{"formula": "CdHg3Br8", "sg": "P-42m, No. 111", "xc": "HSE06@PBE", "theoretical band gap [eV]": 2.58}
{"formula": "IrPdSi2", "sg": "Pmc21, No. 26", "xc": "PBE", "theoretical band gap [eV]": 0.00}
{"formula": "Bi2ScAlO6", "sg": "P4/mmm", "case": "at 4 GPa", "xc": "PBE0", "theoretical band gap [eV]": 2.56}
{"formula": "InGaAlP3", "sg": "P3m1", "case": "-2.25% uniaxial strain along [1-100]", "xc": "HSE06@PBE", "theoretical band gap [eV]": 1.70}
{"formula": "Ga3Al2As5", "sg": "Imm2, No. 44", "xc": "rSCAN", "theoretical band gap [eV]": 1.48, "experimental value": "Al0.40Ga0.60As (alloy, F-43m): band gap = 1.92 eV (film, 296 K, band-edge photoluminescence peak energy, composition by AES)"}
{"formula": "La2ScInO6", "sg": "P21/c, No. 14", "xc": "HSEsol", "theoretical band gap [eV]": 5.89}
{"formula": "InGaAl2N4", "sg": "Cm, No. 8", "case": "+1.2% uniaxial strain along [010]", "xc": "HSE06@PBE", "theoretical band gap [eV]": 3.11}
{"formula": "theta-alumina", "case": "-1% biaxial strain in the (001) plane", "xc": "HSE06@PBE", "theoretical band gap [eV]": 6.41, "experimental value": "unstrained Al2O3 (θ, C2/m): band gap = 7.4 eV"}
{"formula": "SnSiO4", "sg": "Cmmm, No. 65", "xc": "PBE0", "theoretical band gap [eV]": 4.78}
{"formula": "Al2SeS", "sg": "P-6m2", "case": "+4.5% biaxial strain in the (0001) plane, other dimensions held", "xc": "PBEsol+D3(BJ)", "theoretical band gap [eV]": 0.93}
{"formula": "W2Se3Te", "sg": "Imm2, No. 44", "case": "Imm2 order with 36% unlike pairs", "xc": "LDA", "theoretical band gap [eV]": 0.89}
{"formula": "In2GaAlP4", "sg": "P3m1, No. 156", "case": "P3m1 order with 10% unlike pairs", "xc": "LDA", "theoretical band gap [eV]": 0.51, "experimental value": "Al0.25Ga0.25In0.5P (alloy, F-43m): band gap = 2.25 eV (disordered alloy, at direct-indirect crossover composition)"}
{"formula": "cubic strontium titanate", "case": "+1.5% biaxial strain in the (001) plane", "xc": "GW (G0W0@PBE)", "theoretical band gap [eV]": 3.19, "experimental value": "unstrained SrTiO3 (perovskite, Pm-3m): band gap = 3.1 eV (indirect)"}
{"formula": "Ru2RhPt", "sg": "P3m1, No. 156", "xc": "PBE", "theoretical band gap [eV]": 0.00}
{"formula": "hafnium disulfide", "case": "2D sheet, +1.5% biaxial strain in its plane", "xc": "HSE06@PBE", "theoretical band gap [eV]": 2.47}
{"formula": "Zr3Ge3Si6N16", "sg": "P1, No. 1", "xc": "HSE06@PBE", "theoretical band gap [eV]": 4.20}
{"formula": "HfF2I2", "sg": "Cmmm, No. 65", "case": "-0.8% uniaxial strain along [100]", "xc": "LDA", "theoretical band gap [eV]": 1.01}
{"formula": "NaCl-type calcium telluride", "xc": "HSE06@PBE", "theoretical band gap [eV]": 2.49, "experimental value": "optical gap = 4.1 eV"}
{"formula": "W2Mo2S3Se5", "sg": "P3m1, No. 156", "xc": "HSE06@PBE", "theoretical band gap [eV]": 1.04}
{"formula": "CaMgAsI", "sg": "Pmm2, No. 25", "xc": "GW (G0W0@PBE)", "theoretical band gap [eV]": 2.02}
{"formula": "CrFeB8", "sg": "P2/m, No. 10", "case": "+1.5% uniaxial strain along [100]", "xc": "PBEsol", "theoretical band gap [eV]": 0.00}
{"formula": "Ca2TiZrO6", "sg": "P4/mmm", "xc": "r2SCAN", "theoretical band gap [eV]": 2.89}
{"formula": "CuGaSe2", "sg": "I-42d", "case": "on the lattice of CuInSe2", "xc": "RPBE", "theoretical band gap [eV]": 0.00, "experimental value": "unstrained CuGaSe2 (chalcopyrite, I-42d): band gap = 1.65 eV (298 K)"}
{"formula": "Bi5Sb3", "sg": "R3m, No. 160", "case": "at 1.5 GPa", "xc": "LDA", "theoretical band gap [eV]": 0.00}